Simulation summary

## TaZn3 (I4/mmm)
DFT (r2SCAN) results
c33: 174.0 GPa
c44: 63.12 GPa
Poisson's ratio (Voigt–Reuss–Hill average): 0.314
longitudinal sound velocity vl (polycrystalline): 4.530 km s⁻¹
shear sound speed (polycrystalline): 2.361 km s⁻¹
elastic Debye temperature θD: 319.8 K

## Zr₈Cr (I4/mmm)
DFT-PBEsol results
c33: 143.6 GPa
c44: 30.25 GPa
Poisson's ratio (Voigt–Reuss–Hill average): 0.372
longitudinal sound velocity vl (polycrystalline): 4.347 km s⁻¹
shear sound speed (polycrystalline): 1.960 km s⁻¹
elastic Debye temperature θD: 239.4 K

## Ti₄PbSiN₂ (P-6m2)
DFT (r2SCAN) results
c33: 275.9 GPa
c44: 94.98 GPa
Poisson's ratio (Voigt–Reuss–Hill average): 0.282
longitudinal sound velocity vl (polycrystalline): 6.210 km s⁻¹
shear sound speed (polycrystalline): 3.423 km s⁻¹
elastic Debye temperature θD: 474.5 K

## LaRhIn₄Si₂ (P4/mmm)
DFT-PBEsol results
c33: 126.9 GPa
c44: 43.85 GPa
Poisson's ratio (Voigt–Reuss–Hill average): 0.346
longitudinal sound velocity vl (polycrystalline): 4.131 km s⁻¹
shear sound speed (polycrystalline): 2.005 km s⁻¹
elastic Debye temperature θD: 240.6 K

## Ta4Nb3 (P6/mmm), on the lattice of Ta4V3
DFT-PBEsol results
c33: 513.1 GPa
c44: 56.99 GPa
Poisson's ratio (Voigt–Reuss–Hill average): 0.373
longitudinal sound velocity vl (polycrystalline): 5.334 km s⁻¹
shear sound speed (polycrystalline): 2.397 km s⁻¹
elastic Debye temperature θD: 320.6 K

## TaSiP (P4/nmm)
DFT-PBEsol results
c33: 433.2 GPa
c44: 81.47 GPa
Poisson's ratio (Voigt–Reuss–Hill average): 0.253
longitudinal sound velocity vl (polycrystalline): 6.168 km s⁻¹
shear sound speed (polycrystalline): 3.546 km s⁻¹
elastic Debye temperature θD: 477.2 K

## InSCl (R3m)
DFT (LDA) results
c33: 39.50 GPa
c44: 3.43 GPa
Poisson's ratio (Voigt–Reuss–Hill average): 0.368

## SnZnSe₂ (P3m1)
r2SCAN+D3(BJ) results
c33: 28.93 GPa
c44: 8.69 GPa
Poisson's ratio (Voigt–Reuss–Hill average): 0.286

## WHfS4 (P-6m2)
rev-vdW-DF2 results
c33: 49.09 GPa
c44: 8.99 GPa
Poisson's ratio (Voigt–Reuss–Hill average): 0.281

## Ti₃S₅Te (P31m)
r2SCAN+D3(BJ) results
c33: 36.86 GPa
c44: 12.52 GPa
Poisson's ratio (Voigt–Reuss–Hill average): 0.208

## Pd₅Sn₂ (P4/mmm)
DFT (r2SCAN) results
c33: 193.2 GPa
c44: 76.77 GPa
Poisson's ratio (Voigt–Reuss–Hill average): 0.340
longitudinal sound velocity vl (polycrystalline): 4.566 km s⁻¹
shear sound speed (polycrystalline): 2.251 km s⁻¹
elastic Debye temperature θD: 290.9 K

## Mg₄As₂N (I4/mmm)
DFT-PBEsol results
c33: 145.2 GPa
c44: 16.32 GPa
Poisson's ratio (Voigt–Reuss–Hill average): 0.331
longitudinal sound velocity vl (polycrystalline): 5.635 km s⁻¹
shear sound speed (polycrystalline): 2.833 km s⁻¹
elastic Debye temperature θD: 369.5 K

## Zr₃NbAl₂C₂ (P3m1)
hybrid DFT (HSE06) results
c33: 255.3 GPa
c44: 114.0 GPa
Poisson's ratio (Voigt–Reuss–Hill average): 0.204
longitudinal sound velocity vl (polycrystalline): 7.221 km s⁻¹
shear sound speed (polycrystalline): 4.405 km s⁻¹
elastic Debye temperature θD: 570.1 K

## Ru₂Ni₃PtAl₆ (P4/mmm)
DFT (r2SCAN) results
c33: 323.4 GPa
c44: 110.2 GPa
Poisson's ratio (Voigt–Reuss–Hill average): 0.283
longitudinal sound velocity vl (polycrystalline): 6.361 km s⁻¹
shear sound speed (polycrystalline): 3.501 km s⁻¹
elastic Debye temperature θD: 497.1 K

## YbAg2P2 (P-3m1), on the lattice of YbZn2P2
DFT-PBEsol results
c33: 146.1 GPa
c44: 52.68 GPa
Poisson's ratio (Voigt–Reuss–Hill average): 0.333
longitudinal sound velocity vl (polycrystalline): 4.466 km s⁻¹
shear sound speed (polycrystalline): 2.237 km s⁻¹
elastic Debye temperature θD: 286.0 K

## Ba₂MgSe₂F₂ (P-4m2), lattice fixed to that of Ba₂CdSe₂F₂
DFT (r2SCAN) results
c33: 58.47 GPa
c44: 30.02 GPa
Poisson's ratio (Voigt–Reuss–Hill average): 0.269
longitudinal sound velocity vl (polycrystalline): 4.061 km s⁻¹
shear sound speed (polycrystalline): 2.284 km s⁻¹
elastic Debye temperature θD: 258.4 K

## GeSi₃ (P-4m2)
DFT (r2SCAN) results
c33: 157.2 GPa
c44: 79.43 GPa
Poisson's ratio (Voigt–Reuss–Hill average): 0.207
hardness (Vickers, empirical estimate): 10.02 GPa
longitudinal sound velocity vl (polycrystalline): 7.551 km s⁻¹
shear sound speed (polycrystalline): 4.591 km s⁻¹

## Hf5ZrSe3 (R3), on the lattice of Hf5ZrS3
DFT (r2SCAN) results
c33: 284.9 GPa
c44: 120.9 GPa
Poisson's ratio (Voigt–Reuss–Hill average): 0.351
longitudinal sound velocity vl (polycrystalline): 4.559 km s⁻¹
shear sound speed (polycrystalline): 2.182 km s⁻¹
elastic Debye temperature θD: 271.5 K

## KYO₂ (P6₃/mmc), at a pressure of 10 GPa
DFT (r2SCAN) results
c33: 203.0 GPa
c44: 53.10 GPa
Poisson's ratio (Voigt–Reuss–Hill average): 0.284
longitudinal sound velocity vl (polycrystalline): 6.972 km s⁻¹
shear sound speed (polycrystalline): 3.832 km s⁻¹
elastic Debye temperature θD: 520.1 K

## HfAgSi₂ (P4/nmm), lattice fixed to that of HfCuSi₂
DFT-PBEsol results
c33: 270.9 GPa
c44: 110.8 GPa
Poisson's ratio (Voigt–Reuss–Hill average): 0.285
longitudinal sound velocity vl (polycrystalline): 5.885 km s⁻¹
shear sound speed (polycrystalline): 3.228 km s⁻¹
elastic Debye temperature θD: 436.6 K

## CuAlSiTe₄ (I-4)
hybrid DFT (HSE06) results
c33: 49.89 GPa
c44: 30.58 GPa
Poisson's ratio (Voigt–Reuss–Hill average): 0.246
longitudinal sound velocity vl (polycrystalline): 3.462 km s⁻¹
shear sound speed (polycrystalline): 2.010 km s⁻¹
elastic Debye temperature θD: 214.2 K

## CsCdInCl₆ (P312)
DFT-PBEsol results
c33: 17.89 GPa
c44: 6.41 GPa
Poisson's ratio (Voigt–Reuss–Hill average): 0.336
longitudinal sound velocity vl (polycrystalline): 2.790 km s⁻¹
shear sound speed (polycrystalline): 1.387 km s⁻¹
elastic Debye temperature θD: 144.4 K

## K2InH5 (P4/mmm)
vdW-DF3-opt1 results
c33: 64.35 GPa
c44: 10.91 GPa
Poisson's ratio (Voigt–Reuss–Hill average): 0.252
longitudinal sound velocity vl (polycrystalline): 3.723 km s⁻¹
shear sound speed (polycrystalline): 2.143 km s⁻¹
elastic Debye temperature θD: 275.8 K

## Ni₆HfGe₄ (P-6m2)
DFT (r2SCAN) results
c33: 267.8 GPa
c44: 77.45 GPa
Poisson's ratio (Voigt–Reuss–Hill average): 0.346
longitudinal sound velocity vl (polycrystalline): 5.247 km s⁻¹
shear sound speed (polycrystalline): 2.543 km s⁻¹
elastic Debye temperature θD: 362.3 K

## Mg₃Pt₂Cd₂ (R-3m), lattice fixed to that of Mg₃Pt₂In₂
DFT-PBEsol results
c33: 106.0 GPa
c44: 19.28 GPa
Poisson's ratio (Voigt–Reuss–Hill average): 0.399
longitudinal sound velocity vl (polycrystalline): 3.587 km s⁻¹
shear sound speed (polycrystalline): 1.468 km s⁻¹
elastic Debye temperature θD: 185.6 K

## CdAlSbSe (R3m)
vdW-DF-cx results
c33: 94.62 GPa
c44: 17.32 GPa
Poisson's ratio (Voigt–Reuss–Hill average): 0.320
longitudinal sound velocity vl (polycrystalline): 4.051 km s⁻¹
shear sound speed (polycrystalline): 2.086 km s⁻¹
elastic Debye temperature θD: 225.9 K

## SrPdGe3 (I4mm)
hybrid DFT (HSE06) results
c33: 116.3 GPa
c44: 37.90 GPa
Poisson's ratio (Voigt–Reuss–Hill average): 0.342
longitudinal sound velocity vl (polycrystalline): 4.170 km s⁻¹
shear sound speed (polycrystalline): 2.043 km s⁻¹
elastic Debye temperature θD: 249.1 K
lab value: Debye temperature 268 K (polycrystal, calorimetric, low-temperature heat capacity)

## AuPbTeF (P4/nmm)
BEEF-vdW results
c33: 56.09 GPa
c44: 17.79 GPa
Poisson's ratio (Voigt–Reuss–Hill average): 0.347
longitudinal sound velocity vl (polycrystalline): 2.723 km s⁻¹
shear sound speed (polycrystalline): 1.319 km s⁻¹
elastic Debye temperature θD: 153.7 K

## MoW₃Se₇Te (P3m1)
r2SCAN+D3(BJ) results
c33: 52.30 GPa
c44: 17.16 GPa
Poisson's ratio (Voigt–Reuss–Hill average): 0.206

## tetragonal GeS2 (I-42d)
WC results
c33: 46.95 GPa
c44: 29.60 GPa
Poisson's ratio (Voigt–Reuss–Hill average): 0.215
longitudinal sound velocity vl (polycrystalline): 3.639 km s⁻¹
shear sound speed (polycrystalline): 2.193 km s⁻¹
elastic Debye temperature θD: 253.2 K
lab value: GeS2 (amorphous): Debye temperature 170 K (low-temperature limit)

## Au₅NiSb (P4/mmm)
DFT-PBEsol results
c33: 159.2 GPa
c44: 34.31 GPa
Poisson's ratio (Voigt–Reuss–Hill average): 0.403
longitudinal sound velocity vl (polycrystalline): 3.323 km s⁻¹

## Ca5In4Al (P4/mmm)
DFT (r2SCAN) results
c33: 48.22 GPa
c44: 41.92 GPa
Poisson's ratio (Voigt–Reuss–Hill average): 0.256